First-principles data

GW (G0W0@r²SCAN) gives Cs2Ag2TiS4 (space group P42/mcm) a calculated widest gap in the density of states around E_F of 3.008 eV and a calculated occupied-unoccupied gap of 3.008 eV. Experimentally, it has an optical gap of 2.44 eV (at an unstated temperature, from optical measurements).

r²SCAN gives a Zr dopant on a Gd site (Zr_Gd) in RbGdTe4 (rubidium gadolinium telluride) (space group No. 125) (1 in 4) a ΔE_sub of 1.72 eV.

PET-OMAD-S (machine-learned potential) predicts that NbWMo2 (space group Immm) has a K_0 of 241 GPa.

GGA-PBEsol predicts that In6NSb2PAs2 (space group No. 8) has a calculated E_gap of 0.00 eV.

DFT-LDA gives HfZrSn intermetallic (space group No. 189) a DOS within ~0.2 eV of E_F of 0.538 states/eV per atom.

HSE gives a neutral Mg vacancy (V_Mg) (site 2 of 3) in Mg3CdZn2S6 (magnesium cadmium zinc sulfide) (space group No. 160) (48-atom cell) a calculated widest gap in the density of states around E_F of 2.248 eV, a calculated occupied-unoccupied gap of 0.454 eV, a net magnetic moment of the simulation cell (spin only) of 2 μ_B and a largest atomic spin magnetic moment of 0.368 μ_B.

GGA-PBEsol gives a Rh dopant on a Ga site (Rh_Ga) in cubic gallium nitride (1 in 16) a net magnetic moment of the simulation cell (spin only) of 2 μ_B and a largest atomic spin magnetic moment of 0.913 μ_B.

GGA-PBEsol predicts that O substituting for F (site 2 of 2) in LiVF6 (space group C2/m) (16.7% O) has a net magnetic moment of the simulation cell (spin only) of 1 μ_B and a largest atomic spin magnetic moment of 0.658 μ_B.